Calculated properties

crystal & space group & system & theory & remark & result & experimental value \\
\hline
magnesium metagermanate (MgGeO3) & C2/c & - & PBE & - & conduction-band effective mass 0.37 m₀ & - \\
As2 Mn2 Sr1 & P-3m1 & NM calculation & r2SCAN & - & density of states within about 0.4 eV of the Fermi energy 1.068 states/eV per atom & - \\
Ru2FeNi & C2/m & - & PW91 & doubtful: it includes the strain energy of another functional's geometry & E_f 0.2 eV/atom & - \\
Sc2GaN3 & P-3m1 & -1.6% uniaxial strain along [11-20] & PET-MAD-S 1.6 (machine-learned potential) & - & lowest optical phonon frequency at Γ (imaginary shown as negative) 96.79 cm⁻¹ & - \\
NiAs-type manganese monoselenide & - & +0.5% [1-100] uniaxial strain & PBE & - & volume per atom 19 Å^3/atom & unstrained MnSe (P63mc): volume 24.70 Å³/atom (diffraction) \\
Co1 Fe2 Ni1 & P4/mmm & -0.5% [001] uniaxial strain & PBEsol & - & net magnetization 1.9 Bohr magnetons per atom & - \\
RbBi2 & Fd-3m & -1% biaxial strain in the (001) plane & PET-OMat-S (machine-learned potential) & - & strain energy 1.176 meV atom⁻¹; average in-plane stress (tensile positive) -0.495 GPa & - \\
ordered Ge0.2Si0.8C & P3m1 & - & r2SCAN & without LO-TO splitting & top zone-centre optical mode 932 cm⁻¹ & - \\
ordered CdS0.5Se0.5 & Pmc2_1 & 25% unlike-species pairs, Pmc21 ordering & PBEsol & doubtful: it includes the strain energy of another functional's geometry & E_f -0.6 eV/atom & - \\
Nb1 S7 Se1 W3 & Pm & (001) biaxial strain, ε = +1% & LDA & - & volume per atom 18 Å^3/atom & - \\
silver metaniobate (AgNbO3) & R3c & - & PBE & - & E − E(Pm-3m) -28.65 meV atom⁻¹ & - \\
Br3 P1 Sc2 & P4/mmm & - & r2SCAN & doubtful: it includes the strain energy of another functional's geometry & E_f -1.6 eV/atom & - \\
ordered RuGe0.75Si0.25 & R3 & - & LAK & - & volume per atom 14 Å^3/atom & - \\
TiTaSi4 & F222 & - & MACE-MPA-0 (machine-learned potential) & - & volume per atom 14 Å^3/atom & - \\
Sr3Pb3Nb4S16 & C2/m & - & PBE & doubtful: it includes the strain energy of another functional's geometry & E_f -1.0 eV/atom & - \\
CoNiCu & I4mm & +2% biaxial strain in the (100) plane & PBEsol & - & cell parameter along the c axis 10.79 Å; mass per unit volume 9.118 g/cm3; mean nearest-neighbour (NN) spacing 2.431 Å; smallest first-neighbour distance of cobalt 2.429 Å; largest Co–ligand distance in the first coordination shell 2.554 Å; out-of-plane strain ε_⊥ for the (100) orientation -1.248 % & - \\